- bcc Ta: RPBE cell volume per atom 18.7 Å^3/atom; vs lab value: volume 18.01 Å³/atom (diffraction)
- LaPO4 [Cmcm]: DFT (LDA) cell volume per atom 11.2 Å^3/atom; vs lab value: LaPO4 (P21/c): volume 12.79 Å³/atom (diffraction)
- NaVS2 [P-3m1]: MACE-MPA-0 (machine-learned potential) cell volume per atom 18.0 Å^3/atom; vs lab value: NaVS2 (R3m): volume 16.98 Å³/atom (diffraction)
- Pt2Ni2GeSi3 [Pm], -0.8% biaxial strain in the (001) plane: PET-OMat-S (machine-learned potential) cell volume per atom 14.0 Å^3/atom
- ordered In0.5Al0.5N [P3m1], +1% uniaxial strain along [0001]: PET-MAD-S 1.6 (machine-learned potential) cell volume per atom 12.9 Å^3/atom
- GeSi2C3 [P3m1]: rev-vdW-DF2 cell volume per atom 11.6 Å^3/atom
- NaTl-type InLi: DFT (r2SCAN) cell volume per atom 19.8 Å^3/atom; vs lab value: volume 19.53 Å³/atom (diffraction)
- ScTiLa2O6 [P4/mmm]: DFT-PBEsol cell volume per atom 12.5 Å^3/atom
- AgHZnP2O7 [P-1]: DFT-PBE cell volume per atom 11.8 Å^3/atom
- ordered ZnS0.5Se0.5 [P3m1], +1.5% biaxial strain in the (0001) plane: DFT (r2SCAN) cell volume per atom 21.6 Å^3/atom
- AlBi2LaO6 [R3]: PW91 cell volume per atom 14.9 Å^3/atom
- AgSrSeBr [P4/nmm]: DFT-PBEsol cell volume per atom 25.1 Å^3/atom